Simulation summary

PET-OMAD-S (machine-learned potential) run on orthorhombic MoHfO5 (Pmn2_1, no. 31), pressure: 6 GPa finished: mean atomic volume = 13.6 Å³/atom
rev-vdW-DF2 run on trigonal Hg6SSe2Te3 (P3m1, no. 156) finished: mean atomic volume = 33.1 Å³/atom
r²SCAN run on trigonal Ga6PAs5 (P3m1, no. 156) finished: mean atomic volume = 22.5 Å³/atom
GGA-PBEsol run on ZrHfC2 (P4/mmm) finished: mean atomic volume = 12.5 Å³/atom
SevenNet-0 (machine-learned potential) run on CaTi2Pb2 (P4/nmm) finished: mean atomic volume = 26.5 Å³/atom
GGA-PBE run on rhombohedral Zn2AuPtGe2 (R3m, no. 160) finished: mean atomic volume = 19.0 Å³/atom
GGA-PBEsol run on tetragonal SnCs2BrClI4 (I4mm, no. 107), (001) plane strained biaxially by +1.5% finished: mean atomic volume = 40.8 Å³/atom
PBE+D3(BJ) run on CdCl2-type nickel chloride, (0001) plane strained biaxially by -1% finished: mean atomic volume = 19.3 Å³/atom [measured: unstrained NiCl2 (R-3m): volume 20.31 Å³/atom (diffraction)]
PBE+D3(BJ) run on trigonal CdMgSTe (P3m1, no. 156) finished: mean atomic volume = 28.9 Å³/atom
PBE+D3(BJ) run on hexagonal tungsten sulfoselenide (P-6m2, no. 187), -2.25% uniaxial strain parallel to [11-20] finished: mean atomic volume = 18.3 Å³/atom
GGA-PBE run on InZn3 (Pmm2) finished: mean atomic volume = 19.0 Å³/atom
revPBE run on cubic SnHfSr2O6 (Fm-3m, no. 225) finished: mean atomic volume = 14.4 Å³/atom
GGA-PBE run on chalcopyrite TlCuSe2 finished: mean atomic volume = 26.7 Å³/atom [measured: volume 24.81 Å³/atom (diffraction)]
GFN1-xTB (tight binding) run on trigonal ReMoW2S8 (P3m1, no. 156), (0001) plane strained biaxially by -2.4% (remark: doubtful: it relaxed to a cell whose proportions differ from the given one's by over 8%) finished: mean atomic volume = 16.6 Å³/atom
r²SCAN run on Hf3TiNb2N6 (C2/m), +3% uniaxial strain along [001] finished: mean atomic volume = 11.1 Å³/atom
GGA-PBE run on orthorhombic NiNdB2 (Pnma, no. 62) finished: mean atomic volume = 12.7 Å³/atom
PET-OMat-S (machine-learned potential) run on orthorhombic MnOsO4 (Cmmm, no. 65) (remark: doubtful: it relaxed to a cell whose proportions differ from the given one's by over 8%) finished: mean atomic volume = 11.5 Å³/atom
GGA-PBEsol run on hexagonal WCrN2 (P-6m2, no. 187) finished: mean atomic volume = 9.1 Å³/atom
r²SCAN run on rock-salt AgBr (Fm-3m), at 3 GPa finished: mean atomic volume = 22.8 Å³/atom [measured: AgBr (Fm-3m) at ambient pressure: volume 24.07 Å³/atom (diffraction)]
GGA-PBE run on monoclinic SnGe2SiO8 (C2, no. 5) finished: mean atomic volume = 16.4 Å³/atom
RPBE run on tetragonal SnGeTe2 (P4/mmm, no. 123), (100) plane strained biaxially by +2% finished: mean atomic volume = 31.8 Å³/atom
EAM (force field) run on orthorhombic Cu6WTi (Pmm2, no. 25) finished: mean atomic volume = 13.3 Å³/atom
SevenNet-0 (machine-learned potential) run on AgIn2Sn2 (I4mm), -2.25% biaxial strain in the (001) plane finished: mean atomic volume = 25.5 Å³/atom
revPBE+D3(BJ) run on SrSn2As2 (R-3m), +0.8% biaxial strain in the (0001) plane finished: mean atomic volume = 27.0 Å³/atom [measured: unstrained SrSn2As2 (R-3m): volume 27.27 Å³/atom (diffraction)]